Simulation summary

PBEsol run on AgLaSi (I4_1md, tetragonal) finished: ΔEf = -0.5 eV/atom
PBEsol run on ordered Sn0.5Ge0.5Se0.5Te0.5 (R3m, rhombohedral) finished: ΔEf = -0.3 eV/atom
LDA run on TaPd6Zn (P4/mmm) (remark: doubtful: it includes the strain energy of another functional's geometry) finished: ΔEf = -0.5 eV/atom
SevenNet-l3i5 (machine-learned potential) run on ordered Rb0.5Cs0.5CdAs (P-3m1, trigonal) finished: ΔEf = -0.4 eV/atom
PET-MAD-S 1.6 (machine-learned potential) run on HgSn2Pb2S5 (Cm, monoclinic) finished: ΔEf = -0.5 eV/atom
PBEsol run on Cs2SCl4IBr (I4mm, tetragonal) finished: ΔEf = -1.1 eV/atom
LDA run on ordered Ga0.625Al0.375Sb (Amm2, orthorhombic) (remark: doubtful: it includes the strain energy of another functional's geometry) finished: ΔEf = -0.1 eV/atom
HSE06 run on TaAlF6 (Fm-3m) finished: ΔEf = -2.9 eV/atom
PBEsol run on La3Y3Zn3AlIn2 (Imm2) finished: ΔEf = -0.4 eV/atom
OFR2 run on Zn2Rh2CaB (P4/mmm, tetragonal) finished: ΔEf = -0.5 eV/atom
PET-OMat-S (machine-learned potential) run on In3Ni2 (P-3m1, trigonal) finished: ΔEf = -0.2 eV/atom; vs measured: formation enthalpy = -104 kJ/mol (at 298 K)
r2SCAN run on BaHOAt (C2/m, monoclinic) finished: ΔEf = -2.1 eV/atom
HSE06 run on Ag2Cu2ScMg (Imm2, orthorhombic) finished: ΔEf = -0.1 eV/atom
LDA run on ordered Cs0.2Rb0.2Li0.6Br (Cm, monoclinic) finished: ΔEf = -1.9 eV/atom
r2SCAN run on xenotime-type lutetium(III) phosphate finished: ΔEf = -3.3 eV/atom; vs measured: formation enthalpy = -1956 kJ/mol (powder, 298.15 K, oxide-melt solution calorimetry)
RPA@r²SCAN run on K2TeO4 (I4/mmm) finished: ΔEf = -1.6 eV/atom
PET-OMat-S+D3(BJ) (machine-learned potential) run on BiZnI (Cmcm, orthorhombic) finished: ΔEf = -0.3 eV/atom
LDA run on Zn3Mg3S5Se (P3m1, trigonal) (remark: doubtful: it includes the strain energy of another functional's geometry) finished: ΔEf = -1.1 eV/atom
HSE06 run on HfSi2GeO8 (Cmm2, orthorhombic) (remark: doubtful: it includes the strain energy of another functional's geometry) finished: ΔEf = -2.6 eV/atom
WC run on Hf3AgAu2Zn6 (Immm) (remark: doubtful: it includes the strain energy of another functional's geometry) finished: ΔEf = -0.2 eV/atom
PBEsol run on ordered CsLiSe0.5Te0.5 (P4mm, tetragonal) finished: ΔEf = -1.1 eV/atom
SevenNet-0 (machine-learned potential) run on ordered LaIn0.5Ga0.5 (Fm-3m, cubic) finished: ΔEf = -0.5 eV/atom
rSCAN run on HfY2Mg3 (P4/mmm, tetragonal) (remark: doubtful: it includes the strain energy of another functional's geometry) finished: ΔEf = 0.0 eV/atom
PET-OMat-S (machine-learned potential) run on PdTaGe (P-62m, hexagonal) finished: ΔEf = -0.3 eV/atom
rVV10 run on SrAuIn2Ge (I4mm) finished: ΔEf = -0.5 eV/atom
HSE06 run on Mg2Ti3 (R-3m, rhombohedral) (remark: doubtful: it includes the strain energy of another functional's geometry) finished: ΔEf = 0.2 eV/atom
GAM run on AlCd3ScO6 (R3m, rhombohedral) (remark: doubtful: it includes the strain energy of another functional's geometry) finished: ΔEf = -1.6 eV/atom
WC run on PtZrHf2S8 (C2/m, monoclinic) (remark: doubtful: it includes the strain energy of another functional's geometry) finished: ΔEf = -1.2 eV/atom
vdW-DF-cx run on Ga2AgLiSe3Te (P1, triclinic) finished: ΔEf = -0.6 eV/atom
SCAN run on Al2Ag3TaTi4 (P4mm, tetragonal) (remark: doubtful: it includes the strain energy of another functional's geometry) finished: ΔEf = -0.1 eV/atom
r2SCAN run on Al3Y4N7 (R3m, rhombohedral) finished: ΔEf = -1.5 eV/atom
LDA run on CaZrBi2 (R-3m) (remark: doubtful: it includes the strain energy of another functional's geometry) finished: ΔEf = -0.6 eV/atom